[r2SCAN] CaO4Sc2 [Cmcm, orthorhombic]: rms displacement at 298 K (O, a) = 0.070 Å, rms displacement at 298 K (O, b) = 0.071 Å, rms displacement at 298 K (O, c) = 0.074 Å
[r²SCAN with spin–orbit coupling] GeN2Zn [P21/c, monoclinic], hole carriers: Seebeck coefficient at 300 K (doping 1e+18 per cm³) = 627 μV/K, Seebeck coefficient at 300 K (doping 1e+19 per cm³) = 429 μV/K, Seebeck coefficient at 300 K (doping 1e+20 per cm³) = 236 μV/K, Seebeck coefficient at 300 K (doping 1e+21 per cm³) = 84 μV/K
[r2SCAN] paraelectric Al2BaO4: strongest Raman line = 62 cm-1, strongest Raman line percent of area = 25, strongest Raman line efficiency = 28 ×10⁻⁹ per cm per sr, total Raman efficiency = 110 ×10⁻⁹ per cm per sr, mean electronic permittivity = 2.86
[r2SCAN] FeCr2S4 [C2/m]: volume = 16.9 Å³/atom; vs lab value: FeCr2S4 (Fd-3m): volume 17.85 Å³/atom (diffraction)